At the revPBE level, Tl (P6_3/mmc, hexagonal) shows a bulk modulus B of 21 GPa. In the lab, it shows a bulk modulus of 35.9 GPa (hcp). At the EAM (force field) level, FeCoPdNi (Pmmm) shows a bulk modulus B of 155 GPa. At the PBEsol level, zinc-blende CdSe (F-43m) shows a bulk modulus B of 52 GPa. Measurements on CdSe (P63mc) find a bulk modulus of 53.2 GPa (ultrasonics). According to PBE+D3, CsCl-type InTe has a bulk modulus B of 37 GPa. Experiment gives it a bulk modulus of 90.2 GPa (8-coordinate, high-pressure phase). According to PET-OMat-S (machine-learned potential), ScRuNi2O6 (R3, rhombohedral) (remark: not the ground state) has a bulk modulus B of 171 GPa. At the PET-OMat-S (machine-learned potential) level, FeCoGeSi (P2_1, monoclinic) shows a bulk modulus B of 177 GPa. At the r2SCAN+rVV10 level, Mg3Sc (Pm-3m) shows a bulk modulus B of 46 GPa. According to PET-MAD-S 1.6 (machine-learned potential), HfPtSi (F-43m, cubic) has a bulk modulus B of 174 GPa. According to MACE-MPA-0 (machine-learned potential), In2BAlSb4 (P-4m2, tetragonal) has a bulk modulus B of 50 GPa. At the PET-MAD-S 1.6 (machine-learned potential) level, GaAl2BN4 (Fmm2, orthorhombic) shows a bulk modulus B of 221 GPa. At the PBE level, HfTaC2 (P4/mmm) shows a bulk modulus B of 283 GPa. According to SevenNet-0 (machine-learned potential), MoP2 (C2/m) has a bulk modulus B of 174 GPa. When MoP2 (Cmc21) is measured, the bulk modulus is 238 GPa (equation-of-state fit to compression data). According to PBEsol, face-centered cubic Co has a bulk modulus B of 229 GPa. Experiment gives it a bulk modulus of 187 GPa (fcc). According to PBEsol, LaIn3 (Pm-3m, cubic) has a bulk modulus B of 59 GPa. According to PBEsol, LuTeF (R-3m, rhombohedral) has a bulk modulus B of 65 GPa. At the PBEsol level, RuCuNb2 (P4/mmm) shows a bulk modulus B of 210 GPa. According to MACE-MPA-0 (machine-learned potential), LaAg3Si2 (P6/mmm, hexagonal) has a bulk modulus B of 83 GPa. At the PBE+D3(BJ) level, SnSSe (P3m1, trigonal) (at the lattice parameters of GeSSe) shows a bulk modulus B of 73 GPa. According to PET-MAD-S 1.6 (machine-learned potential), W2MoPd3Si3 (I4mm, tetragonal) (remark: doubtful: it relaxed to a cell whose proportions differ from the given one's by over 8%) has a bulk modulus B of 214 GPa. At the rev-vdW-DF2 level, Sc2SeTe2 (R-3m, rhombohedral) shows a bulk modulus B of 32 GPa. At the GFN1-xTB (tight binding) level, In5P2As3 (Cm, monoclinic) shows a bulk modulus B of 58 GPa. According to LDA, Na2ClBr (R-3m, rhombohedral) (at the lattice parameters of Ag2ClBr) has a bulk modulus B of 43 GPa. At the MACE-MPA-0 (machine-learned potential) level, RuTiV2O8 (Imm2, orthorhombic) shows a bulk modulus B of 201 GPa. According to PET-OMAD-S (machine-learned potential), fluorite-type PtSn2 (Fm-3m, cubic) has a bulk modulus B of 93 GPa. At the PBE level, Cs2NaGaF6 (Fm-3m) shows a bulk modulus B of 35 GPa. According to PET-OMat-S (machine-learned potential), Pb4C3Ge (P-4m2, tetragonal) has a bulk modulus B of 64 GPa. At the PET-OMat-S (machine-learned potential) level, lonsdaleite (C) (P6_3/mmc, hexagonal) shows a bulk modulus B of 426 GPa. Experimentally, C (diamond) has a bulk modulus of 443 GPa (isothermal). At the MACE-MPA-0 (machine-learned potential) level, Rb6AuCuO2 (P-6m2) shows a bulk modulus B of 10 GPa. At the PBEsol level, half-Heusler HfNiSi shows a bulk modulus B of 172 GPa. At the PET-OMat-S (machine-learned potential) level, LiPt6Pd (P4/mmm, tetragonal) shows a bulk modulus B of 202 GPa. According to r2SCAN+rVV10, TaSe2 (P6_3/mmc, hexagonal) has a bulk modulus B of 48 GPa. As measured, TaSe2 (phase not stated) has a bulk modulus of 44 GPa. At the PBEsol level, RbCSeF3 (P2_1/c, monoclinic) shows a bulk modulus B of 9 GPa.